Calculated properties

With DFT-PBE, we obtain for wurtzite GaN (space group P63mc) (+1.2% biaxial strain in the (0001) plane) a cell volume per atom of 12 Å³ per atom. In the lab, unstrained GaN (P63mc) shows a volume of 11.52 Å³/atom (diffraction).
Calculations on TiMoSe2Te2 (space group Pm) with PBE+D3(BJ) yield an a-axis lattice constant of 5.985 Å, a b-axis length of 3.456 Å, a c of 13.16 Å, a ρ of 6.872 g/cm^3, a mean distance to the closest neighbouring atom of 2.598 Å and a lattice angle β of the conventional cell of 98.53 °.